Computed values

YAl2Si2 (space group P-3m1) (at 8 GPa) was studied in r²SCAN, where its D(EF) equals 0.280 states/eV per atom.
Cd3HgTe4 (space group Cm) (-1.5% biaxial strain in the (010) plane) was studied in HSE06@PBE, where its calculated lowest direct bandgap equals 1.030 eV. In experiments on Cd0.75Hg0.25Te (alloy, F-43m), the optical gap is 1.15 eV (film, electrodeposited as x = 0.72, annealed at 300 C with Hg loss, optical absorption).
ordered Zn0.25Cd0.75S0.5Se0.5 (space group P3m1, trigonal) was studied in GGA-PBEsol, where its lowest Γ-point phonon frequency excluding acoustic modes (imaginary reported as negative) equals 29.86 1/cm.
BiO2ScTe (space group I4mm, tetragonal) (-2% biaxial strain in the (110) plane) was studied in GGA-PBEsol, where its strain perpendicular to the (110) plane equals 1.139 %.
rock-salt CaSe (-1.2% uniaxial strain along [111]) was studied in GW (G0W0@PBE), where its calculated lowest direct bandgap equals 4.582 eV. As measured, unstrained CaSe (NaCl type, Fm-3m) has a smallest direct gap of 4.9 eV (single crystal, 2 K, direct gap at X point).
Ni2Cu3Al3 (space group C2/m) was studied in PET-OMat-S (machine-learned potential), where its enthalpy of formation equals -0.29 eV atom⁻¹.
Within GGA-PBE, CdZn3 (space group Pmm2) (+1.6% uniaxial strain along [010]) is found to have a volume of 17.3 Å³ per atom.
V3Ni3Sb4 (space group I-4) was studied in GGA-PBE, where its enthalpy of formation equals 0.04 eV atom⁻¹.
Within MACE-MPA-0 (machine-learned potential), CoRuSi2 (space group P21, monoclinic) (remark: without LO-TO splitting) is found to have a highest optical phonon frequency at Γ of 431 1/cm.
Within optB88-vdW, C5Ti4V (space group R-3m, rhombohedral) is found to have a density of electronic states g(E) within roughly 0.2 eV on either side of the Fermi level of 0.249 states/eV per atom.
Within r²SCAN, TiRuO3 (space group R3c) (at 2.5 GPa) is found to have a length of lattice vector a of 4.855 Å, a lattice parameter c of 14.94 Å, a density ρ of 6.434 g/cc, a mean nearest-neighbour (NN) spacing of 1.958 Å, a shortest Ti–neighbor distance in the first coordination shell of 1.936 Å and a first-shell Ti bond distance (max.) of 2.101 Å.
Within PW91, LaCuOS (space group P4/nmm) (+1.5% biaxial strain in the (110) plane) (remark: doubtful) is found to have a conduction-band effective mass of 0.60 m_0.
CaCd2As2 (space group P-3m1) (+3% biaxial strain in the (0001) plane, other dimensions held) was studied in MACE-MPA-0 (machine-learned potential) (remark: without LO-TO splitting), where its highest optical phonon frequency at Γ equals 148 1/cm.
A free-standing 2D crystal of ReS3SeW was studied in LDA, where its density of electronic states g(E) within roughly 0.2 eV on either side of the Fermi level equals 0.538 states/eV per atom.
AlScInN3 (space group C2/m) (C2 order with 57% unlike pairs) was studied in GGA-PBE (remark: doubtful: it includes the strain energy of another functional's geometry), where its ΔE vs. Imm2 order equals -14.33 meV/atom.
Within r²SCAN, NaO4SeV (space group P-3m1, trigonal) is found to have a maximum atom-resolved spin moment of 2.530 μB.
Within rev-vdW-DF2, marcasite-type RuSb2 (space group Pnnm) (-1% biaxial strain in the (001) plane) (remark: without LO-TO splitting) is found to have a highest optical phonon frequency at Γ of 243 1/cm.
Within SCAN, ordered In0.5Ga0.25Al0.25N (space group P3m1, trigonal) (at 12 GPa) is found to have a calculated lowest direct bandgap of 1.075 eV.
wurtzite InSb (-0.8% biaxial strain in the (0001) plane) was studied in GGA-PBE (remark: without LO-TO splitting), where its highest optical phonon frequency at Γ equals 169 1/cm. Experiment gives unstrained InSb (zinc blende, F-43m) a highest zone-centre phonon of 180 cm⁻¹ (Raman spectroscopy).
Within PBE+SOC, rock-salt NSc (space group Fm-3m, cubic) is found to have a density of electronic states g(E) within roughly 0.2 eV on either side of the Fermi level of 0.023 states/eV per atom.
C6GeSi5 (space group P3m1, trigonal) (-3% biaxial strain in the (0001) plane) was studied in GGA-PBE, where its length of lattice vector a equals 3.028 Å, its lattice parameter c equals 15.42 Å, its density ρ equals 3.865 g/cc, its mean nearest-neighbour (NN) spacing equals 1.868 Å, its shortest C–neighbor distance in the first coordination shell equals 1.862 Å and its first-shell C bond distance (max.) equals 1.993 Å.
GeNi6Si2 (space group P-6, hexagonal) (on the lattice of Pd6Si2Ge) was studied in MS2, where its density of electronic states g(E) within roughly 0.2 eV on either side of the Fermi level equals 0.357 states/eV per atom.
MnFePtNi9 (space group Amm2) (+3% uniaxial strain along [100]) was studied in PET-OMat-S (machine-learned potential), where its strain-induced change in total energy equals 4.512 meV/atom and its σ_uniaxial (tensile > 0) equals 4.322 GPa.
AlNbO4 (space group Pnc2) (-2.25% biaxial strain in the (100) plane) was studied in r²SCAN (remark: without LO-TO splitting), where its highest optical phonon frequency at Γ equals 917 1/cm.
C2Ge2Hf5Sn (space group R3m, rhombohedral) was studied in PET-MAD-S 1.6 (machine-learned potential), where its lowest Γ-point phonon frequency excluding acoustic modes (imaginary reported as negative) equals -47.46 1/cm.
ordered InP0.25As0.75 (space group P3m1, trigonal) was studied in GGA-PBE, where its lowest Γ-point phonon frequency excluding acoustic modes (imaginary reported as negative) equals 33.18 1/cm.
Fe4Sb12Sr (space group Im-3, cubic) was studied in GGA-PBE, where its enthalpy of formation equals -0.17 eV atom⁻¹.
C5NbTa2Ti2 (space group R3m, rhombohedral) was studied in revPBE, where its density of electronic states g(E) within roughly 0.2 eV on either side of the Fermi level equals 0.307 states/eV per atom.
Ga4PBiSb2 (space group I-4) was studied in LDA, where its density ρ equals 6.053 g/cc, its mean nearest-neighbour (NN) spacing equals 2.475 Å, its length of lattice vector a equals 5.936 Å, its lattice parameter c equals 11.87 Å and its average Bi-site bond length (4 nearest neighbors) equals 2.668 Å.
Within MACE-MPA-0 (machine-learned potential), IrPtSi2 (space group P21/m, monoclinic) (-1% biaxial strain in the (010) plane) is found to have a strain-induced change in total energy of 2.759 meV/atom and a mean biaxial stress (tension positive) of -2.981 GPa.
BaS2Zr (space group R-3m, rhombohedral) (+2.25% uniaxial strain along [1-100]) was studied in GGA-PBE, where its length of lattice vector a equals 4.000 Å, its lattice parameter c equals 20.77 Å, its density ρ equals 5.137 g/cc, its mean nearest-neighbour (NN) spacing equals 2.776 Å, its shortest S–neighbor distance in the first coordination shell equals 2.669 Å and its first-shell S bond distance (max.) equals 2.688 Å.
Within GGA-PBEsol, CuSn2GeO4 (space group Cm) (remark: doubtful: it includes the strain energy of another functional's geometry) is found to have an enthalpy of formation of -0.86 eV atom⁻¹.